Simulation summary

Q: What does DFT-r2SCAN give for the copper hafnium vanadium oxide CuHfVO$_5$ (space group P-1, no. 2)?
A: The mean atomic volume is 10 A^3/atom.

Q: What does r2SCAN+rVV10 give for SnSb2Te4 (space group R-3m)?
A: The E$_f$ is -0.2 eV/atom.
Experimentally, it has a formation enthalpy of -143.6 kJ/mol (powder, 298 K, EMF of concentration cells).

Q: What does DFT-r2SCAN give for the gallium tantalum oxide Ga$_2$TaO$_3$ (space group Pc, no. 7)?
A: The mass density is 7.30 g cm⁻³, the energy above the convex hull of competing phases is 62 meV per atom, the cohesive energy is 5.73 eV/atom and the total DOS at the Fermi energy is 0.10 per eV per atom.

Q: What does DFT-r2SCAN give for the Pu-Ag-Hg compound Pu$_5$AgHg$_2$ (space group I4/mmm, no. 139)?
A: The mean atomic volume is 26 A^3/atom.

Q: What does DFT-r2SCAN give for the indium aluminum tin oxide InAlSnO$_4$ (space group C2/m, no. 12)?
A: The total magnetic moment per atom is 0.0 μ_B/atom.

Q: What does DFT-r2SCAN give for the (211) face of Co-Ga compound CoGa$_2$ (space group P4/mmm, no. 123)?
A: The surface energy is 1.4 J m-2.

Task: estimate the TASK result for Ca$_2$As$_2$O$_7$ (space group Imma, no. 74).
Answer: calculated offset of the lowest direct gap above the band gap from the TASK meta-GGA 0.32 eV

Task: estimate the DFT-r2SCAN result for Ru4B (space group P-6m2).
Answer: mass density 11.34 g cm⁻³, energy above the convex hull of competing phases 47 meV per atom, cohesive energy 6.37 eV/atom and total DOS at the Fermi energy 0.60 per eV per atom

Q: What does PET-MAD, harmonic, on a structure that the potential relaxed and DFT didn't give for AsF (space group P2$_1$, no. 4)?
A: The lowest Γ-point optical phonon frequency from a machine-learned potential (negative if imaginary) is 2 cm⁻¹, the highest zone-centre mode wavenumber from an ML force field neglecting LO/TO splitting is 700 cm⁻¹, the MLIP-predicted frequency of the softest cell-doubling mode (negative for an unstable mode) is 1 cm⁻¹ and the maximum phonon frequency (machine-learning potential) is 700 cm⁻¹.

Q: What does r2SCAN+rVV10 give for Sn2NbTe6 (space group P1)?
A: The mean atomic volume is 31 A^3/atom.

Task: estimate the DFT-r2SCAN result for the barium zinc tin selenide BaZnSnSe$_4$ (space group Fdd2, no. 43).
Answer: mean atomic volume 31 A^3/atom

Task: estimate the PET-MAD, by classical dynamics at 300 K result for the lithium lanthanum arsenide Li$_6$LaAs$_3$ (space group R3m, no. 160) (temperature: 1200).
Answer: linear CTE at 300 K (MD, universal potential) 23.2 ×10⁻⁶ K⁻¹

Task: estimate the DFT-r2SCAN result for the Ca-Nb-Pd compound CaNb$_4$Pd$_2$ (space group I4/mmm, no. 139).
Answer: E$_f$ -0.2 eV/atom

Q: What does DFT-r2SCAN give for the iron indium silicide FeIn$_2$Si (space group P4/nmm, no. 129)?
A: The maximum on-site magnetic moment is 1.92 μB, the μ_0M_s is 0.00 T, the magnitude of the spin polarization at the Fermi level is 0.00 % and the magnetic energy difference ΔE = E$_{other}$ − E$_{FM}$ (lowest-energy other order) is -98 meV per magnetic atom.

Q: What does DFT-r2SCAN give for In$_2$SiO$_5$ (space group Immm, no. 71)?
A: The mass density is 5.85 g cm⁻³, the energy above the convex hull of competing phases is 282 meV per atom and the cohesive energy is 4.98 eV/atom.

Q: What does DFT-r2SCAN give for the chromium nickel silicide CrNiSi$_2$ (space group P2$_1$, no. 4)?
A: The E$_f$ is -0.3 eV/atom.

Task: estimate the DFT-r2SCAN result for the (111) face of manganese silicide Mn$_3$Si (space group Pm-3n, no. 223).
Answer: surface energy 1.5 J m-2

Task: estimate the DFT-HSE06 result for the barium cobalt niobium nitride BaCo$_2$NbN$_3$ (space group P2$_1$/m, no. 11).
Answer: E$_f$ -0.6 eV/atom

Q: What does r2SCAN+rVV10 give for the lanthanum titanium tungsten sulfide La$_2$TiWS$_6$ (space group P2$_1$, no. 4)?
A: The maximum on-site magnetic moment is 0.77 μB, the μ_0M_s is 0.00 T and the magnetic energy difference ΔE = E$_{other}$ − E$_{FM}$ (lowest-energy other order) is -81 meV per magnetic atom.

Q: What does DFT-r2SCAN give for Si$_3$B$_4$ (space group P-1, no. 2)?
A: The E$_f$ is 0.1 eV/atom.

Q: What does r2SCAN+U give for the (001) surface of Cu2NiCl6 (space group C2/m)?
A: The ionisation energy is 7.4 eV.

Q: What does r2SCAN+rVV10 give for WOSe (space group P312, no. 149)?
A: The mean atomic volume is 16 A^3/atom.

Q: What does r2SCAN+U give for NiGe2O6 (space group P42/mnm)?
A: The E$_f$ is -1.5 eV/atom.

Q: What does DFT-r2SCAN give for the (30-31) face of Co-Ni compound Co$_3$Ni (space group P6$_3$/mmc, no. 194)?
A: The surface energy is 2.6 J m-2.

Q: What does DFT-PBEsol give for NbCoPd4 (space group Amm2)?
A: The total magnetic moment per atom is 0.0 μ_B/atom.

Task: estimate the DFT-r2SCAN result for α-ThSi2-type LaSi$_2$.
Answer: total magnetic moment per atom 0.0 μ_B/atom

Task: estimate the DFT-r2SCAN result for Ba$_2$Sb$_2$Te$_5$ (space group C222$_1$, no. 20).
Answer: total magnetic moment per atom 0.0 μ_B/atom

Task: estimate the r2SCAN+rVV10 result for the rhodium niobium fluoride RhNbF$_8$ (space group R-3m, no. 166).
Answer: mass density 4.92 g cm⁻³, energy above the convex hull of competing phases 202 meV per atom and cohesive energy 4.52 eV/atom

Task: estimate the DFT-r2SCAN result for GaAlBN3 (space group P21).
Answer: mass density 4.15 g cm⁻³, energy above the convex hull of competing phases 64 meV per atom and cohesive energy 5.66 eV/atom

Task: estimate the DFT-r2SCAN result for Mn2CoPt (space group P4/mmm).
Answer: shear modulus μ 88 GPa and Young's modulus 225 GPa

Task: estimate the r2SCAN+U result for Ge$_3$MoO$_6$ (space group P-1, no. 2).
Answer: mass density 5.33 g cm⁻³ and energy above the convex hull of competing phases 76 meV per atom

Task: estimate the DFT-HSE06 result for SiP2O7 (space group P-1).
Answer: calculated minimum vertical gap between the valence and conduction bands 7.84 eV